{"compound": "SCl₄", "space_group": "I4̄3m", "method": "PBE+D3", "atomic volume [A^3/atom]": 26}
{"compound": "strontium fluoride (SrF₂)", "space_group": "Pnma", "method": "r2SCAN+rVV10", "computed E_gap [eV]": 8.2}
{"compound": "titanium tin sulfide (TiSnS₃)", "space_group": "P2₁/c", "method": "r2SCAN+rVV10", "formation energy [eV atom⁻¹]": -1.1}
{"compound": "lithium palladium iridium fluoride (LiPdIrF₆)", "space_group": "P3̄1c", "method": "r2SCAN meta-GGA", "formation energy [eV atom⁻¹]": -1.9}
{"compound": "lanthanum copper iridium oxide (La₂CuIrO₆)", "space_group": "P1̄", "method": "r2SCAN+rVV10", "maximum on-site magnetic moment [μB]": 0.63, "saturation magnetic polarisation J_s [T]": 0.19, "magnitude of the spin polarisation P at the Fermi energy [%]": 100, "lowest energy among non-FM spin configurations, referenced to FM [meV per magnetic atom]": 16, "measured": "La2CuIrO6 (triclinic double perovskite, P-1): ordered moment = 0.69 μB (for Cu, 1.6 K, neutron powder diffraction)"}
{"compound": "scheelite ZrGeO₄", "method": "G0W0@r2SCAN", "minimum direct G0W0 band gap (r2SCAN starting point) [eV]": 6.48, "smallest vertical gap minus band gap by single-shot GW on r2SCAN orbitals [eV]": 0.15}
{"compound": "CrVO4", "space_group": "C2/m", "method": "r2SCAN+U", "computed E_gap [eV]": 0.8, "measured": "CrVO4 (Cmcm): optical gap = 2.62 eV (from a Tauc plot for direct transitions, at room temperature, by optical absorption, on a pressed polycrystalline pellet)"}
{"compound": "potassium nickel arsenide (K₂NiAs₂)", "space_group": "I4₁/amd", "method": "GGA-PBE", "total magnetic moment per atom [μ_B/atom]": 0.0}
{"compound": "Y-Cu-Sn compound Y₄CuSn₃", "space_group": "I4̄2m", "method": "r2SCAN meta-GGA", "formation energy [eV atom⁻¹]": -0.5}
{"compound": "ZrTiOs2", "space_group": "Fm-3m", "method": "r2SCAN meta-GGA", "atomic volume [A^3/atom]": 16}
{"compound": "aluminum fluoride (AlF₃)", "space_group": "Cmmm", "system": "compare: structure", "method": "GGA-PBEsol", "GGA-PBEsol atomic volume [A^3/atom]": 12.58, "PBEsol formation enthalpy ΔH_f at 0 K [eV atom⁻¹]": -3.523, "measured": "AlF3 (R-3c): volume = 10.90 Å³/atom (diffraction); AlF3 (trigonal, R-3c): formation enthalpy = -1510 kJ/mol (298.15 K)"}
{"compound": "YZrO₂N", "space_group": "P3̄m1", "method": "r2SCAN meta-GGA", "atomic volume [A^3/atom]": 13}